With r²SCAN+U, we obtain for Zn3MnO4 (space group P3m1) a maximum local moment m$_{max}$ of 3.96 μB, a saturation magnetisation μ_0M_s of 0.00 T and a FM stabilisation energy against the most favourable competing order of -125 meV per magnetic atom.

With r²SCAN, for one domain at 0 K, we obtain for LiAl$_2$TaN$_4$ (space group Pmn2$_1$, orthorhombic) a magnitude of the longitudinal piezoelectric coefficient d$_{33}$ along c of 9.4 pC/N.

With DD-r²SCANH with spin-orbit coupling, we obtain for GaAlSe$_3$ (space group R3m, rhombohedral) a computed bandgap energy of 2.50 eV.

With r²SCAN+rVV10, we obtain for L21 Ni$_2$TaAl an average volume per atom of 13.0 Å³/atom.

Calculations on LaFe$_6$Pd$_2$TlSb$_{24}$ (space group P2, monoclinic) with DFT (r2SCAN) yield an optical dielectric constant calculated with r2SCAN of 31.72.

With DFT (r2SCAN), we obtain for Li2Zn2InGaP4 (space group Pmm2) a K$_0$ of 72 GPa.

Calculations on MoAlGe (space group P3$_2$12, trigonal) with DFT (r2SCAN) yield a magnetization M of 0.00 μB/atom.

Calculations on the (221) surface of W3Tc (space group Fm-3m) with DFT (r2SCAN) yield a work function φ of 4.35 eV.

Calculations on NiCrO$_4$ (space group Cmcm, orthorhombic) with DFT (r2SCAN) yield an average volume per atom of 11.3 Å³/atom. When it is measured, the volume is 11.51 Å³/atom (diffraction).

Calculations on NaGeS$_2$ (space group R-3m, rhombohedral) with r²SCAN+rVV10 yield a magnetization M of 0.00 μB/atom.

Calculations on CoNiP4 (space group P2/m) with DFT (r2SCAN) yield an enthalpy of formation of -0.46 eV/atom.

With HSE06, intrinsic part, bands filled at 300 K, we obtain for Bi6CdTe4 (space group P3m1) a σ$_{SH}$ (HSE06) of 308 ħ/e S/cm and a HSE06 intrinsic SHC for a spin current polarized along its flow direction of 115 ħ/e S/cm.